First-principles data

Calculations on double perovskite MgLa₂TiO₆ (+2% uniaxial strain along [100]) with HSE06 yield a computed direct band gap of 4.735 eV.

Calculations on WS₃ (tungsten trisulfide) (space group No. 221) with PET-OMAD-S (machine-learned potential) (remark: without LO-TO splitting) yield an ω_max(Γ) of 394 1/cm.

Calculations on B2 iron monoaluminide with PBE+D2 yield a near-Fermi-level density of states (DOS, window half-width ≈ 0.2 eV) of 1.064 states/eV per atom, a Fermi velocity averaged over the Fermi surface of 3.234 10⁵ m/s, a degree of spin polarisation around E_F of -74.55 % and a maximum atom-resolved spin moment of 0.711 μB. In the lab, it shows an ordered moment of 0 μB (for Fe).

Calculations on CuRu₃Al₂ (space group No. 164) with PBE yield a computed electronic band gap of 0.00 eV.

Calculations on SrO (strontium oxide) (space group No. 225) (on the lattice of BaO) with r²SCAN yield an average nearest-neighbor distance of 2.772 Å and an avg. NN distance at the Sr site (6 neighbors) of 2.772 Å.

With PBE, we obtain for Pb₂ZrTiO₆ (PZT 50/50) (space group No. 87) a computed electronic band gap of 2.07 eV.

With PBEsol, we obtain for CaCl2 (space group Fm-3m) (+2.25% shear strain between [110] and [001]) a strain energy E_s of 0.263 meV/atom and a τ of 0.153 GPa.

Calculations on Pt₂Ni₂Ga₃Al₃ (space group No. 6) (+3% biaxial strain in the (001) plane) with PBE yield a V/N of 15.9 Å³ per atom.

Calculations on RuCo3Si4 (space group R3) with PBEsol yield a magnetic moment of 0.10 μB per atom.

Calculations on Mn6IrNi (space group P4/mmm) with PBE yield a computed electronic band gap of 0.00 eV.

With LDA, we obtain for Mo₂N (dimolybdenum nitride) (space group No. 141) a near-Fermi-level density of states (DOS, window half-width ≈ 0.2 eV) of 0.675 states/eV per atom.

Calculations on InSc₃O₆ (space group No. 146) (-1% biaxial strain in the (0001) plane) with PBEsol yield a V/N of 11.8 Å³ per atom.

Calculations on NaCl-type sodium bromide (+4.5% biaxial strain in the (001) plane) with PET-OMat-S (machine-learned potential) yield a lowest zone-center optical phonon frequency (negative if imaginary) of 70.80 1/cm.

Calculations on rock salt scandium nitride (space group No. 225) (-3% biaxial strain in the (001) plane) with TPSS yield a V/N of 11.0 Å³ per atom. Measurements on unstrained ScN (Fm-3m) find a volume of 11.46 Å³/atom (diffraction).

With PBE0, we obtain for InTe (space group P63/mmc) (+0.75% uniaxial strain along [11-20]) a computed electronic band gap of 1.35 eV. When InTe (P63/mmc) is measured, the band gap is 1.8 eV (film, 2 layers, scanning tunnelling spectroscopy).

Calculations on InGaS2 (space group P63mc) with rVV10 yield a formation energy per atom of -0.65 eV/atom.

With PET-OMAD-S (machine-learned potential), we obtain for CaHfAu₂Sn₄ (space group No. 123) a formation energy per atom of -0.41 eV/atom.

Calculations on Ni₂PbSb₃O₈ (space group No. 40) with r²SCAN yield a maximum atom-resolved spin moment of 1.750 μB.

With PBE, we obtain for Sn2GeSi7 (space group Cm) (+2% biaxial strain in the (010) plane, other dimensions held) an average nearest-neighbor distance of 2.458 Å, a minimum first-shell distance around Si of 2.411 Å and a longest Si–X distance (X = first-shell neighbor) of 2.664 Å.

With PET-OMat-S (machine-learned potential), we obtain for TiNbCo₄Al₂ (space group No. 115) (-0.5% biaxial strain in the (001) plane) a V/N of 12.9 Å³ per atom.

With PBEsol, we obtain for ordered Cd₀.₂₅Hg₀.₇₅S (space group No. 156) a V/N of 25.4 Å³ per atom.

With PET-OMAD-S (machine-learned potential), we obtain for wurtzite aluminum antimonide (remark: without LO-TO splitting) an ω_max(Γ) of 318 1/cm. As measured, AlSb (F-43m) has a highest zone-centre phonon of 319 cm⁻¹ (infrared reststrahlen reflectivity).

With PBE, we obtain for Sc₂GaN₃ (space group No. 71) a lowest zone-center optical phonon frequency (negative if imaginary) of 74.51 1/cm, a direction-averaged optical dielectric constant of 9.854 and a long-wavelength index of refraction (isotropic average) of 3.139.

With PBE, we obtain for HfSiC₂ (space group No. 186) a conduction-band effective mass of 0.52 mₑ.

Calculations on HgZn₂Sn (space group No. 216) with LDA yield a formation energy per atom of 0.25 eV/atom.

With r²SCAN, we obtain for Ge2SbGaTe5 (space group P3m1) (+1% biaxial strain in the (0001) plane, other dimensions held) a near-Fermi-level density of states (DOS, window half-width ≈ 0.2 eV) of 0.231 states/eV per atom.

With PBE, we obtain for TiSi₂O₆ (space group No. 5) (-3.6% uniaxial strain along [010]) a computed electronic band gap of 4.12 eV.

Calculations on Al₃BSb₂As₂ (space group No. 25) with SevenNet-0 (machine-learned potential) yield a bulk modulus B_0 of 67 GPa.

Calculations on ordered PbS₀.₅Se₀.₅ (space group No. 166) (+2% biaxial strain in the (11-20) plane) with PET-OMAD-S (machine-learned potential) yield a lowest zone-center optical phonon frequency (negative if imaginary) of 11.48 1/cm.

With PBEsol, we obtain for ordered Na₀.₅Li₀.₅S (space group No. 156) (+1.5% biaxial strain in the (0001) plane, other dimensions held) a harmonic mean of the directional hole effective masses of 1.476 mₑ, a strain energy E_s of 1.828 meV/atom and a half-trace of the in-plane stress tensor (compression negative) of 1.266 GPa.

Calculations on VB (space group Fm-3m) with RPBE yield a V/N of 10.0 Å³ per atom. Experiment gives VB (Cmcm) a volume of 9.43 Å³/atom (diffraction).

With PBE0@PBE, we obtain for wurtzite cadmium sulfide (space group No. 186) (+2% uniaxial strain along [11-20]) a computed direct band gap of 2.803 eV. As measured, unstrained CdS (P63mc) has a band gap of 2.4 eV (bulk).